When ordered In$_{0.875}$Al$_{0.125}$Sb (R3m) is calculated with DFT (r2SCAN), the softest optical mode frequency at q = 0 (negative if unstable) is 19.23 cm^-1, the direction-averaged lattice contribution to the thermal conductivity at 300 K is 11.11 W/m·K, the κ$_{L}$ perpendicular to c at 300 K is 11.98 W/m·K, the lattice thermal conductivity κ$_{L}$ along c at 300 K is 9.378 W/m·K and the orientation-averaged phonon thermal conductivity at 300 K for isotopically pure material is 11.18 W/m·K.

We ran DFT (r2SCAN) on InAsO$_{4}$ (I$\bar{4}$) (remark: doubtful) and found that its m$_{h}$* (harmonic average over directions) is 4.254 m_e.

We ran r2SCAN+D3(BJ) on AgHg2InS4 (I-42m) and found that its cell volume per atom is 24.9 Å^3/atom.

We ran optB86b-vdW on Cd3PBrI2 (Pm) (+1.5% uniaxial strain along [010]) and found that its calculated minimum direct band gap is 1.290 eV.

When BeCdHgS$_{3}$ (P3m1) is calculated with DFT (PBEsol), the elastic Debye temperature θ$_{D}$ is 230.7 K.

When ordered Sr$_{0.5}$Ca$_{0.5}$O$_{2}$ (C2) (biaxially strained by +3% in the (001) plane) is calculated with PBE0, the calculated VBM–CBM gap is 5.83 eV.

When MgAgZn$_{2}$ (P4/mmm) is calculated with DFT (PBEsol), the near-Fermi-level density of states (DOS, window half-width ≈ 0.2 eV) is 0.302 states/eV per atom, the average Fermi velocity is 11.48 10⁵ m/s, the intraband plasma frequency ω$_{p}$ (isotropic average) is 8.904 eV, the ω$_{p}$ (basal plane) is 9.111 eV, the Drude plasma energy ħω_p along the c axis is 8.475 eV and the orientationally averaged ρλ figure of merit is 8.012 10⁻¹⁶ Ω m².

When SrSi$_{2}$ (P4$_{3}$32) is calculated with DFT (r2SCAN), the cell volume per atom is 23.3 Å^3/atom. In experiments on it, the volume is 23.26 Å³/atom (diffraction).

We ran HSE06+BSE on paraelectric BaAl$_{2}$O$_{4}$ and found that its n$_{BSE}$(589 nm) is 1.793. Experiment gives BaAl2O4 (P63) a refractive index of 1.683 (at 589 nm).

When Hf4NbMo (Cmmm) is calculated with DFT-LDA (remark: doubtful: it includes the strain energy of another functional's geometry), the ΔE$_{mix}$ vs. Cmmm Hf$_{5}$Mo and Cmmm Nb$_{5}$Mo is 69.47 meV/atom.

When Ag$_{2}$PdPt$_{5}$ (Amm2) is calculated with r2SCAN-L, the near-Fermi-level density of states (DOS, window half-width ≈ 0.4 eV) is 1.094 states/eV per atom and the ΔE$_{mix}$ vs. Amm2 Ag$_{3}$Pt$_{5}$ and Amm2 Pd$_{3}$Pt$_{5}$ is -8.561 meV/atom.

When Sc$_{2}$Sb (P4/nmm) is calculated with r2SCAN+D3(BJ)+SOC, the cell volume per atom is 22.7 Å^3/atom. As measured, Sc2Sb (P4/nmm) has a volume of 23.09 Å³/atom (293 K, diffraction).

When Sn2HfF8 (C2/m) is calculated with vdW-DF3-opt1, the formation enthalpy is -3.07 eV/atom.

We ran rVV10 on Au$_{2}$SiSe$_{3}$ (Cmc2$_{1}$) (remark: doubtful: it relaxed to a cell whose proportions differ from the given one's by over 8%) and found that its m$_{h}$* (harmonic average over directions) is 0.671 m_e, its G$_{Hill}$ is 10.11 GPa, its Hill Young's modulus E$_{H}$ is 26.61 GPa and its Poisson's ratio from the Hill-averaged bulk and shear moduli is 0.316.

When TlPF6 (R-3m) (-0.8% biaxial strain in the (0001) plane) is calculated with DFT (r2SCAN), the softest optical mode frequency at q = 0 (negative if unstable) is -46.63 cm^-1, the mean electronic dielectric constant ε$_{∞}$ is 2.241, the n$_{avg}$ (long-wavelength limit, mean over directions) is 1.497 and the birefringence (n$_{e}$ − n$_{o}$) is 0.024.

When SrYAgSe$_{3}$ (Cmcm) is calculated with hybrid DFT (HSE06), the cell length a is 4.180 angstrom, the lattice constant b is 13.81 angstrom, the cell length c is 10.71 angstrom, the density ρ is 5.597 g/cc, the mean nearest-neighbour (NN) spacing is 2.742 angstrom and the average distance from Ag to its 4 nearest neighbors is 2.619 angstrom.